Simulation summary

InB2NAs2 in P3m1 by DFT (r2SCAN) -> volumetric mass density 5.842 g/cc, avg. NN distance rNN 1.977 Å, a-axis length 2.963 Å, c-axis lattice parameter 22.45 Å, d_avg (B site to first-shell neighbours) 1.864 Å
BiMnF6 in R-3, constrained to the BiRuF6 lattice by hybrid DFT (HSE06) -> net magnetic moment μ 0.50 μ_B/atom
C2N2O in Cmce by HSE06+D3 -> calculated minimum vertical band gap 6.535 eV, median optical transition energy E_med 10.66 eV
Sn2ZrPbO6 in P4mm, pressure: 7.5 GPa by DFT (r2SCAN) -> calculated energy gap 2.16 eV
ordered Ba0.8Ca0.2O in I4/m by DFT-PBEsol -> incompressibility 78 GPa
D019 Fe3Ga in P63/mmc, spins 120° order by DFT-PBEsol -> density of states N(E) averaged over approximately EF ± 0.2 eV 1.468 states/eV per atom, largest single-site spin moment (m_max) 1.766 μB, total energy with respect to the ferromagnetically initialised state 217.5 meV per Fe atom; vs observed: Fe3Ga (Fm-3m): ordered moment 2.5 μB (for Fe)
Ni2Co3Cu3Al2 in Pm by MACE-MPA-0 (machine-learned potential) -> Voigt–Reuss–Hill shear modulus 66.23 GPa, polycrystalline Young's modulus (Hill) 174.1 GPa, Voigt-Reuss-Hill Poisson ratio ν_VRH 0.314, polycrystalline longitudinal sound velocity 5.701 km s⁻¹, shear sound speed (polycrystalline) 2.968 km s⁻¹, θD from the mean sound velocity 433.1 K
Mg2GeS4 in P-3m1, on the lattice of Mg2SiS4 by MACE-MPA-0 (machine-learned potential) -> C44 26.12 GPa, Voigt-Reuss-Hill Poisson ratio ν_VRH 0.320, polycrystalline longitudinal sound velocity 5.811 km s⁻¹, shear sound speed (polycrystalline) 2.992 km s⁻¹, θD from the mean sound velocity 365.1 K
Cs3NbO4 in Imm2, (001) biaxial strain, ε = -1.5% by PET-OMAD-S (machine-learned potential) -> average volume per atom 25.0 Å³ per atom
C10H4Bi2S2 in P21/c, +2% biaxial strain in the (001) plane, other dimensions held by PBEsol+D3(BJ) -> density of states N(E) averaged over approximately EF ± 0.4 eV 0.105 states/eV per atom
BaFeSO6 in P312 by PET-OMat-S+D3(BJ) (machine-learned potential) -> incompressibility 101 GPa
K2SrZn2S4 in C2/m by DFT (LDA) -> calculated energy gap 1.92 eV
Sr3NiO4 in Pm-3m, on the lattice of Sr3PbO4 by hybrid DFT (HSE06) -> calculated energy gap 2.03 eV
CsLaZnF6 in P312 by DFT (r2SCAN) -> average volume per atom 21.6 Å³ per atom
CsKMoOF5 in Imm2, (010) biaxial strain, ε = +2% by hybrid DFT (HSE06) -> average volume per atom 21.3 Å³ per atom
BiOF in P3m1 by SevenNet-l3i5+D3(BJ) (machine-learned potential) -> average volume per atom 17.4 Å³ per atom; vs observed: BiOF (P4/nmm): volume 14.66 Å³/atom (diffraction)